At the r²SCAN level, tetragonal BaSiI in #82 shows a bulk modulus of 14 GPa. At the r²SCAN level, Ba3Ta5O15 in P4/mbm shows a least plasma energy over polarisations of 1.40 eV, a ratio of the second-greatest to the greatest of the three principal plasma energies of 0.42, a share of sunlight that a flat surface absorbs of 76 %, a transmittance of daylight through a film 10 nm thick of 97 %, a plasmonic quality −ε1/ε2 at 633 nm of 0.00 and a reflectance at 633 nm of 7 %. According to r²SCAN, monoclinic ordered CaHf1.5Ti1.5O7 in #15 has a formation energy of -3.58 eV per atom. According to HSE, orthorhombic AlHgCuTe3 in #17 has a calculated least direct gap of 1.17 eV, a density of 6.20 g/cm³ and an energy above competing phases of 13 meV/atom. According to r2SCANh, hexagonal NbKO2 in #194 (remark: without LO-TO splitting) has a highest zone-center phonon frequency of 690 cm⁻¹. At the an optimally tuned hybrid with spin-orbit coupling level, tetragonal Hg2GeSe4 in #82 shows a calculated band gap of 1.20 eV. When Hg2GeSe4 (I-4) is measured, the band gap is 1.17 eV (low-temperature tetragonal). At the a fit to the RPA's screening (on r2SCAN's bands) level, monoclinic ordered CuBSe0.5S1.5 in #5 shows an inverse range of the screening of 1.37 Å⁻¹. At the GGA-PBEsol level, orthorhombic Rb20Ge5O4 in #23 shows a net magnetic moment of 0.00 μB per atom. At the r²SCAN level, hexagonal GaCdDy in #189 shows a formation energy of -0.61 eV per atom. At the HSE level, tetragonal Bi12GeO20 in #82 shows a formation energy of -1.16 eV per atom. According to DD-r2SCANH with spin-orbit coupling, GeSi2 in P42/ncm has a calculated band gap of 1.25 eV. At the Boltzmann transport with scattering in proportion to the density of states (r2SCAN's bands fitted to HSE06's, with spin-orbit coupling) level, monoclinic Sn3PbSe4 in #11 (temperature: 900, bands: hse06) shows a Seebeck coefficient without doping at 900 K, with scattering in proportion to the density of states of -295 μV/K. At the HSE level, Cs2Cd5SnSe8 in Cc shows a calculated least direct gap of 1.89 eV. At the r²SCAN level, tetragonal Co2KGe2 in #139 shows a formation energy of 0.01 eV per atom. At the r²SCAN level, the hexagonal ReW2C3 (11-20) surface in #187 shows a work function of 4.92 eV. At the r2SCAN, for the best-conducting or the mean polarisation level, rhombohedral Mo4O9F3 in #146 (wavelength: 555, thickness: 200) (remark: above a zero of ε1 at 2.02 eV that is too damped to count) shows an energy of the lowest plasmon for the best-conducting or the mean polarisation of 5.42 eV. At the r²SCAN level, cubic GeTe in #198 shows a volume of 27.5 Å³ per atom. As measured, GeTe (Fm-3m) has a volume of 27.27 Å³/atom (diffraction). At the r2SCAN with the gap of HSE06, with independent particles level, monoclinic Nb2Bi3LaPbO11Te in #4 (gap: HSE06, wavelength: 248, period: 100, width: 30, height: 180) shows a film's refractive index n at 248 nm of 2.80 and a film's extinction coefficient k at 248 nm of 1.61. According to r2SCAN+U, CaMn(CO3)2 in R-3 has a formation energy of -2.19 eV per atom. According to HSE06 with spin-orbit coupling where it matters, at 300 K, rhombohedral Si4BC4P in #160 has a density-of-states mass of the holes in HSE06 of 1.37 mₑ. At the r²SCAN level, LiHfS2 in Fd-3m shows a volume of 17.1 Å³ per atom. At the r²SCAN level, monoclinic Zn3As2 in #15 shows a density of 5.69 g/cm³, a cohesive energy of 2.22 eV/atom and a states at Fermi level of 0.024 per eV per atom. Measurements on Zn3As2 (phase not stated) find a density of 5.528 g/cm³ (298 K). According to r²SCAN, cubic AgLiGe2Cl6 in #205 has a density of 3.12 g/cm³ and a cohesive energy of 3.08 eV/atom. According to r²SCAN, orthorhombic B2O3 in #41 has a shear modulus of 182 GPa and a Young's modulus of 432 GPa. In experiments on B2O3 (amorphous), the Young's modulus is 17 GPa. In experiments on B2O3 (amorphous, glass), the shear modulus is 6.7 GPa (ultrasonic).